{"compound": "orthorhombic MnCaO3", "method": "r²SCAN", "remark": "without scattering by spins", "lattice contribution to the thermal conductivity along a at room temperature (Boltzmann transport, r2SCAN functional) [W/m-K]": 8.73, "BTE-calculated b-direction phonon thermal conductivity κ_ph at room temperature in r2SCAN [W/m-K]": 8.62, "lattice contribution to the c-axis thermal conductivity at room temperature from Boltzmann transport theory at the r2SCAN level [W/m-K]": 8.25, "isotropic average of the lattice thermal conductivity tensor at room temperature without isotopic disorder (phonon Boltzmann equation, r2SCAN meta-GGA) [W/m-K]": 8.60, "largest principal value of the r2SCAN BTE lattice thermal conductivity tensor at room temperature [W/m-K]": 8.73, "experiment": "thermal conductivity 3.5 W/(m K) (orthorhombic perovskite, undoped, approximate), thermal conductivity 3.5 W/(m K) (polycrystal, 295 K)"}
{"compound": "AgAlSiTe4", "space_group": "I-4", "method": "r²SCAN+rVV10", "lattice contribution to the thermal conductivity along a at room temperature (Boltzmann transport, r2SCAN functional) [W/m-K]": 2.53, "BTE-calculated b-direction phonon thermal conductivity κ_ph at room temperature in r2SCAN [W/m-K]": 2.53, "lattice contribution to the c-axis thermal conductivity at room temperature from Boltzmann transport theory at the r2SCAN level [W/m-K]": 2.50, "MFP below which phonons contribute 50% of κ_lat at room temperature (r²SCAN, BTE) [nm]": 79.5, "isotropic average of the lattice thermal conductivity tensor at room temperature without isotopic disorder (phonon Boltzmann equation, r2SCAN meta-GGA) [W/m-K]": 2.56, "τ_4ph⁻¹/τ_tot⁻¹ for heat-carrying modes (r2SCAN-BTE, T = 300 K) [%]": 11.1}
{"compound": "In2ZnAg2S5", "space_group": "No. 8", "method": "r²SCAN", "lattice contribution to the thermal conductivity along a at room temperature (Boltzmann transport, r2SCAN functional) [W/m-K]": 1.26, "BTE-calculated b-direction phonon thermal conductivity κ_ph at room temperature in r2SCAN [W/m-K]": 1.94, "lattice contribution to the c-axis thermal conductivity at room temperature from Boltzmann transport theory at the r2SCAN level [W/m-K]": 1.04, "MFP below which phonons contribute 50% of κ_lat at room temperature (r²SCAN, BTE) [nm]": 21.1, "isotropic average of the lattice thermal conductivity tensor at room temperature without isotopic disorder (phonon Boltzmann equation, r2SCAN meta-GGA) [W/m-K]": 1.43, "τ_4ph⁻¹/τ_tot⁻¹ for heat-carrying modes (r2SCAN-BTE, T = 300 K) [%]": 29.0}
{"compound": "ordered In1.5Ga0.5O3", "space_group": "No. 148", "method": "r²SCAN", "lattice contribution to the thermal conductivity along a at room temperature (Boltzmann transport, r2SCAN functional) [W/m-K]": 12.45, "BTE-calculated b-direction phonon thermal conductivity κ_ph at room temperature in r2SCAN [W/m-K]": 12.45, "lattice contribution to the c-axis thermal conductivity at room temperature from Boltzmann transport theory at the r2SCAN level [W/m-K]": 10.47, "MFP below which phonons contribute 50% of κ_lat at room temperature (r²SCAN, BTE) [nm]": 111.3, "isotropic average of the lattice thermal conductivity tensor at room temperature without isotopic disorder (phonon Boltzmann equation, r2SCAN meta-GGA) [W/m-K]": 11.81, "τ_4ph⁻¹/τ_tot⁻¹ for heat-carrying modes (r2SCAN-BTE, T = 300 K) [%]": 3.2}
{"compound": "Au3La3Sb4", "space_group": "No. 220", "method": "r²SCAN", "lattice contribution to the thermal conductivity along a at room temperature (Boltzmann transport, r2SCAN functional) [W/m-K]": 1.51, "BTE-calculated b-direction phonon thermal conductivity κ_ph at room temperature in r2SCAN [W/m-K]": 1.51, "lattice contribution to the c-axis thermal conductivity at room temperature from Boltzmann transport theory at the r2SCAN level [W/m-K]": 1.51, "MFP below which phonons contribute 50% of κ_lat at room temperature (r²SCAN, BTE) [nm]": 49.6, "isotropic average of the lattice thermal conductivity tensor at room temperature without isotopic disorder (phonon Boltzmann equation, r2SCAN meta-GGA) [W/m-K]": 1.51, "τ_4ph⁻¹/τ_tot⁻¹ for heat-carrying modes (r2SCAN-BTE, T = 300 K) [%]": 5.2}
{"compound": "Mg2BaSb2O8", "space_group": "No. 148", "method": "r²SCAN", "lattice contribution to the thermal conductivity along a at room temperature (Boltzmann transport, r2SCAN functional) [W/m-K]": 1.41, "BTE-calculated b-direction phonon thermal conductivity κ_ph at room temperature in r2SCAN [W/m-K]": 1.41, "lattice contribution to the c-axis thermal conductivity at room temperature from Boltzmann transport theory at the r2SCAN level [W/m-K]": 0.93, "MFP below which phonons contribute 50% of κ_lat at room temperature (r²SCAN, BTE) [nm]": 1.2, "isotropic average of the lattice thermal conductivity tensor at room temperature without isotopic disorder (phonon Boltzmann equation, r2SCAN meta-GGA) [W/m-K]": 1.26, "τ_4ph⁻¹/τ_tot⁻¹ for heat-carrying modes (r2SCAN-BTE, T = 300 K) [%]": 24.8}
{"compound": "ordered Mg0.5Zn0.5TiO3", "space_group": "No. 146", "method": "r²SCAN", "lattice contribution to the thermal conductivity along a at room temperature (Boltzmann transport, r2SCAN functional) [W/m-K]": 6.61, "BTE-calculated b-direction phonon thermal conductivity κ_ph at room temperature in r2SCAN [W/m-K]": 6.61, "lattice contribution to the c-axis thermal conductivity at room temperature from Boltzmann transport theory at the r2SCAN level [W/m-K]": 5.88, "MFP below which phonons contribute 50% of κ_lat at room temperature (r²SCAN, BTE) [nm]": 50.1, "isotropic average of the lattice thermal conductivity tensor at room temperature without isotopic disorder (phonon Boltzmann equation, r2SCAN meta-GGA) [W/m-K]": 6.42, "τ_4ph⁻¹/τ_tot⁻¹ for heat-carrying modes (r2SCAN-BTE, T = 300 K) [%]": 10.0}
{"compound": "SnInAgS4", "space_group": "No. 74", "method": "r²SCAN+rVV10", "lattice contribution to the thermal conductivity along a at room temperature (Boltzmann transport, r2SCAN functional) [W/m-K]": 2.48, "BTE-calculated b-direction phonon thermal conductivity κ_ph at room temperature in r2SCAN [W/m-K]": 2.05, "lattice contribution to the c-axis thermal conductivity at room temperature from Boltzmann transport theory at the r2SCAN level [W/m-K]": 2.59, "MFP below which phonons contribute 50% of κ_lat at room temperature (r²SCAN, BTE) [nm]": 53.7, "isotropic average of the lattice thermal conductivity tensor at room temperature without isotopic disorder (phonon Boltzmann equation, r2SCAN meta-GGA) [W/m-K]": 2.38, "τ_4ph⁻¹/τ_tot⁻¹ for heat-carrying modes (r2SCAN-BTE, T = 300 K) [%]": 9.6}
{"compound": "Cu3PSe4", "space_group": "Pmn21", "method": "r²SCAN", "lattice contribution to the thermal conductivity along a at room temperature (Boltzmann transport, r2SCAN functional) [W/m-K]": 2.77, "BTE-calculated b-direction phonon thermal conductivity κ_ph at room temperature in r2SCAN [W/m-K]": 2.63, "lattice contribution to the c-axis thermal conductivity at room temperature from Boltzmann transport theory at the r2SCAN level [W/m-K]": 3.34, "MFP below which phonons contribute 50% of κ_lat at room temperature (r²SCAN, BTE) [nm]": 104.7, "isotropic average of the lattice thermal conductivity tensor at room temperature without isotopic disorder (phonon Boltzmann equation, r2SCAN meta-GGA) [W/m-K]": 2.92, "τ_4ph⁻¹/τ_tot⁻¹ for heat-carrying modes (r2SCAN-BTE, T = 300 K) [%]": 10.6}
{"compound": "ZnO", "space_group": "F-43m", "method": "r²SCAN", "lattice contribution to the thermal conductivity along a at room temperature (Boltzmann transport, r2SCAN functional) [W/m-K]": 52.96, "BTE-calculated b-direction phonon thermal conductivity κ_ph at room temperature in r2SCAN [W/m-K]": 52.96, "lattice contribution to the c-axis thermal conductivity at room temperature from Boltzmann transport theory at the r2SCAN level [W/m-K]": 52.96, "MFP below which phonons contribute 50% of κ_lat at room temperature (r²SCAN, BTE) [nm]": 122.7, "isotropic average of the lattice thermal conductivity tensor at room temperature without isotopic disorder (phonon Boltzmann equation, r2SCAN meta-GGA) [W/m-K]": 59.49, "τ_4ph⁻¹/τ_tot⁻¹ for heat-carrying modes (r2SCAN-BTE, T = 300 K) [%]": 14.0, "experiment": "ZnO (P63mc): thermal conductivity 42 W/(m K) (in the basal plane, 295 K, time-domain thermoreflectance), thermal conductivity 54 W/(m K) (single crystal, along c, 300 K)"}
{"compound": "ordered Sc0.25Ga0.75N", "space_group": "No. 8", "method": "r²SCAN", "lattice contribution to the thermal conductivity along a at room temperature (Boltzmann transport, r2SCAN functional) [W/m-K]": 60.91, "BTE-calculated b-direction phonon thermal conductivity κ_ph at room temperature in r2SCAN [W/m-K]": 81.43, "lattice contribution to the c-axis thermal conductivity at room temperature from Boltzmann transport theory at the r2SCAN level [W/m-K]": 58.17, "MFP below which phonons contribute 50% of κ_lat at room temperature (r²SCAN, BTE) [nm]": 157.0, "isotropic average of the lattice thermal conductivity tensor at room temperature without isotopic disorder (phonon Boltzmann equation, r2SCAN meta-GGA) [W/m-K]": 69.70, "τ_4ph⁻¹/τ_tot⁻¹ for heat-carrying modes (r2SCAN-BTE, T = 300 K) [%]": 3.0}
{"compound": "AlS", "space_group": "No. 160", "method": "r²SCAN+D4", "lattice contribution to the thermal conductivity along a at room temperature (Boltzmann transport, r2SCAN functional) [W/m-K]": 61.98, "BTE-calculated b-direction phonon thermal conductivity κ_ph at room temperature in r2SCAN [W/m-K]": 61.98, "lattice contribution to the c-axis thermal conductivity at room temperature from Boltzmann transport theory at the r2SCAN level [W/m-K]": 2.33, "τ_4ph⁻¹/τ_tot⁻¹ for heat-carrying modes (r2SCAN-BTE, T = 300 K) [%]": 10.4, "MFP below which phonons contribute 50% of κ_lat at room temperature (r²SCAN, BTE) [nm]": 119.3, "isotropic average of the lattice thermal conductivity tensor at room temperature without isotopic disorder (phonon Boltzmann equation, r2SCAN meta-GGA) [W/m-K]": 42.95}
{"compound": "ordered Mg0.4Cd0.6Se", "space_group": "No. 119", "method": "r²SCAN", "lattice contribution to the thermal conductivity along a at room temperature (Boltzmann transport, r2SCAN functional) [W/m-K]": 6.02, "BTE-calculated b-direction phonon thermal conductivity κ_ph at room temperature in r2SCAN [W/m-K]": 6.02, "lattice contribution to the c-axis thermal conductivity at room temperature from Boltzmann transport theory at the r2SCAN level [W/m-K]": 4.33, "MFP below which phonons contribute 50% of κ_lat at room temperature (r²SCAN, BTE) [nm]": 86.7, "isotropic average of the lattice thermal conductivity tensor at room temperature without isotopic disorder (phonon Boltzmann equation, r2SCAN meta-GGA) [W/m-K]": 5.59, "τ_4ph⁻¹/τ_tot⁻¹ for heat-carrying modes (r2SCAN-BTE, T = 300 K) [%]": 21.2}
{"compound": "NdScCl3", "space_group": "C2/m", "method": "r²SCAN+rVV10", "lattice contribution to the thermal conductivity along a at room temperature (Boltzmann transport, r2SCAN functional) [W/m-K]": 1.55, "BTE-calculated b-direction phonon thermal conductivity κ_ph at room temperature in r2SCAN [W/m-K]": 7.68, "lattice contribution to the c-axis thermal conductivity at room temperature from Boltzmann transport theory at the r2SCAN level [W/m-K]": 2.24, "MFP below which phonons contribute 50% of κ_lat at room temperature (r²SCAN, BTE) [nm]": 28.0, "isotropic average of the lattice thermal conductivity tensor at room temperature without isotopic disorder (phonon Boltzmann equation, r2SCAN meta-GGA) [W/m-K]": 4.29, "τ_4ph⁻¹/τ_tot⁻¹ for heat-carrying modes (r2SCAN-BTE, T = 300 K) [%]": 6.4}
{"compound": "AlSiAs", "space_group": "No. 160", "method": "r²SCAN", "lattice contribution to the thermal conductivity along a at room temperature (Boltzmann transport, r2SCAN functional) [W/m-K]": 69.49, "BTE-calculated b-direction phonon thermal conductivity κ_ph at room temperature in r2SCAN [W/m-K]": 69.49, "lattice contribution to the c-axis thermal conductivity at room temperature from Boltzmann transport theory at the r2SCAN level [W/m-K]": 42.70, "MFP below which phonons contribute 50% of κ_lat at room temperature (r²SCAN, BTE) [nm]": 321.4, "isotropic average of the lattice thermal conductivity tensor at room temperature without isotopic disorder (phonon Boltzmann equation, r2SCAN meta-GGA) [W/m-K]": 61.14, "τ_4ph⁻¹/τ_tot⁻¹ for heat-carrying modes (r2SCAN-BTE, T = 300 K) [%]": 10.2}
{"compound": "CaAgAs", "space_group": "P-62m", "method": "r²SCAN", "remark": "without scattering by electrons", "lattice contribution to the thermal conductivity along a at room temperature (Boltzmann transport, r2SCAN functional) [W/m-K]": 1.49, "BTE-calculated b-direction phonon thermal conductivity κ_ph at room temperature in r2SCAN [W/m-K]": 1.49, "lattice contribution to the c-axis thermal conductivity at room temperature from Boltzmann transport theory at the r2SCAN level [W/m-K]": 2.30, "isotropic average of the lattice thermal conductivity tensor at room temperature without isotopic disorder (phonon Boltzmann equation, r2SCAN meta-GGA) [W/m-K]": 1.77, "largest principal value of the r2SCAN BTE lattice thermal conductivity tensor at room temperature [W/m-K]": 2.30}